crystal & space group & case & method & calculated band gap [eV] & observed \\
\hline
tetragonal gallium sulfide (Ga2S5) & I4/m & - & HSE06 & 2.85 & - \\
trigonal zirconium tin platinum sulfide (ZrSnPtS6) & P3m1 & under +0.75% shear between [11-20] and [1-100] & mBEEF & 0.94 & - \\
tetragonal ordered BeS0.5Se0.5 & P-4m2 & biaxial ε∥ = +2%, (100) plane & PBEsol & 2.20 & - \\
rhombohedral Sn2Pb3Se2Te3 & R3m & - & r²SCAN & 0.52 & - \\
Cu2CdSiSeTe3 & Cm & -1% uniaxial strain along [100] & HSE06 & 1.28 & - \\
tetragonal Zn3Ir intermetallic & I4/mmm & fixed Zn3Al cell & HSE06 & 0.00 & - \\
CaZnPN & P4/nmm & - & revTPSS & 0.00 & - \\
monoclinic hafnium aluminum nitride (Hf2AlN) & C2/m & - & HSE06 & 0.00 & - \\
orthorhombic ordered Sc0.5In0.5N & Pmmn & - & HSE12 & 3.25 & - \\
cubic silicon nitride & - & +3% axial strain in the [111] direction & HSE06 & 4.46 & unstrained Si3N4 (Fd-3m): band gap 5.05 eV \\
trigonal SnTiS2Se2 & P3m1 & - & SCAN0 & 1.67 & - \\
tetragonal ZrHfAg intermetallic & P4/nmm & fixed ZrTaAg cell & HSE06 & 0.00 & - \\
Mg2Zn2SeTe3 & P-4m2 & - & r2SCANh & 2.71 & - \\
orthorhombic Ta2TiCN2 & Ama2 & - & HSE06 & 0.00 & - \\
orthorhombic potassium cadmium telluride (K2CdTe2) & Ibam & - & TPSSh & 2.67 & - \\
cubic zirconium tantalum nitride (Zr3TaN) & Pm-3m & - & HSE06 & 0.00 & - \\